First-principles data

[SevenNet-0 (machine-learned potential)] tetragonal KCdBi (P4/nmm): formation energy = -0.4 eV atom⁻¹
[PBE] monoclinic GaSc2AlN4 (P2/m): bulk modulus B_0 = 210 GPa
[PBEsol] alpha-germanium monotelluride, +1.6% biaxial strain parallel to (11-20): average volume per atom = 27 Å^3/atom [measured: unstrained GeTe (Fm-3m): volume = 26.81 Å³/atom (diffraction)]
[PBE] Sn2S3Se, two-dimensional crystal, under an in-plane biaxial strain of +1%: computed direct band gap = 1.290 eV
[PBE] cadmium(II) fluoride, two-dimensional crystal, uniaxial strain ε_xx = +3.2%, x ∥ shortest lattice vector: avg. NN distance r_NN = 2.252 Å, separation of the outermost nuclei along the surface normal = 1.958 Å, d_min(F–first shell) = 2.252 Å, longest F–X distance (X = first-shell neighbor) = 2.304 Å, resulting in-plane strain in the transverse direction = -1.170 %
[PBEsol] hexagonal barium disilicide (P6/mmm), P = 1.5 GPa (remark: without LO-TO splitting): ω_max(Γ) = 454 cm⁻¹ [measured: BaSi2 (orthorhombic, Pnma): highest zone-centre phonon = 486 cm⁻¹ (film, Raman microscopy)]
[PET-MAD-S 1.6 (machine-learned potential)] monoclinic NbW2Mo3 (C2/m) (remark: without LO-TO splitting): ω_max(Γ) = 234 cm⁻¹
[PBE] rhombohedral Ti2CN (R-3m), uniaxially strained by +2.4% along [1-100]: mean lateral strain ε_lat = -0.477 %
[PET-OMAD-S (machine-learned potential)] tetragonal Ti3Nb (I4/mmm): average volume per atom = 17 Å^3/atom
[PBE] cubic Cr4Ir7Sn6 (Im-3m): average volume per atom = 18 Å^3/atom
[PBEsol] rhombohedral ScGaO3 (R3c), uniaxially strained by -2% along [0001]: computed VBM–CBM gap = 4.0 eV
[PBEsol] Ga4AlN5 (I-4m2), +0.75% biaxial strain in the (100) plane: directional harmonic mean hole mass ⟨1/m_h*⟩⁻¹ = 0.421 mₑ, elastic strain energy = 1.540 meV atom⁻¹, mean in-plane stress (negative in compression) = 2.970 GPa
[PBEsol] triclinic Ge2SnSiO8 (P1), -2.25% biaxial strain parallel to (001): average volume per atom = 17 Å^3/atom
[r2SCAN] tetragonal Ga2PAs (P-4m2), +0.5% biaxial strain parallel to (100) (remark: without LO-TO splitting): ω_max(Γ) = 364 cm⁻¹
[PBEsol] tetragonal LaCo2As2 (I4/mmm), -1.5% biaxial strain parallel to (001): relative change in the (001) interplanar spacing = 3.320 %
[PBE] TaAsO5 (Pnma), +2.4% shear strain between [100] and [001]: avg. NN distance r_NN = 1.761 Å, d_min(Ta–first shell) = 1.911 Å, longest Ta–X distance (X = first-shell neighbor) = 2.052 Å
[HSE06@PBE] trigonal W4S3Se5 (P3m1), 25% unlike-species pairs, P3m1 ordering: computed VBM–CBM gap = 1.0 eV
[PBEsol] wurtzite aluminium phosphide (P63mc), uniaxial [1-100] strain of +2%, laterally clamped (remark: without LO-TO splitting): ω_max(Γ) = 422 cm⁻¹
[PBE] orthorhombic FeNiB2 (Imma): DOS within ~0.2 eV of E_F = 0.401 states/eV per atom, spin polarization near the Fermi level = -42.10 %, largest on-site spin moment = 0.864 μB
[PBE] NiAsTe (Immm) (remark: doubtful: it includes the strain energy of another functional's geometry): formation energy = 0.0 eV atom⁻¹
[HSE06] tetragonal Ca2HgH6 (I4/mmm): computed VBM–CBM gap = 0.0 eV
[PBE] LaAu3GeAl (P2/m): average Ge-site bond length (8 nearest neighbors) = 2.843 Å
[HSE06@PBE] monoclinic InGa2AlO6 (Cm), (001) in-plane biaxial strain of +1.6%, no out-of-plane cell relaxation: computed VBM–CBM gap = 3.8 eV
[PBE] orthorhombic V2TaNbO8 (Imm2): magnetization M = 0.3 μB/atom